SbGaB₂N₄ [Amm2] was studied in MACE-MPA-0 (machine-learned potential) (remark: doubtful: it relaxed to a cell whose proportions differ from the given one's by over 8%; without LO-TO splitting), where its top optical phonon equals 849 cm-1.
Within GGA-PBE, MgO [Fm-3m] (at 10 GPa) (remark: without LO-TO splitting) is found to have a top optical phonon of 428 cm-1. In experiments on MgO (rocksalt, Fm-3m) at ambient pressure, the highest zone-centre phonon is 396 cm⁻¹ (single crystal, 300 K, infrared spectroscopic ellipsometry).
Within SevenNet-0 (machine-learned potential), FePtMn₂ [F-43m] (remark: without LO-TO splitting) is found to have a top optical phonon of 212 cm-1.
Be₃CaO₄ [Amm2] was studied in GGA-PBE (remark: without LO-TO splitting), where its top optical phonon equals 979 cm-1.
CdHgZnS₃ [P3m1] (ε_biax = -2% in the (0001) plane) was studied in Stillinger-Weber (force field) (remark: without LO-TO splitting), where its top optical phonon equals 453 cm-1.
LiBaF3 [Pm-3m] (+4.5% shear strain between [110] and [001]) was studied in LDA (remark: without LO-TO splitting), where its top optical phonon equals 450 cm-1.
Within PET-OMat-S (machine-learned potential), ordered HgSe₀.₅Te₀.₅ [P3m1] (remark: without LO-TO splitting) is found to have a top optical phonon of 146 cm-1.
Within GGA-PBEsol, ordered Hf₀.₅Zr₀.₅O₂ [P-4m2] (ε_biax = +2.4% in the (001) plane) (remark: without LO-TO splitting) is found to have a top optical phonon of 638 cm-1.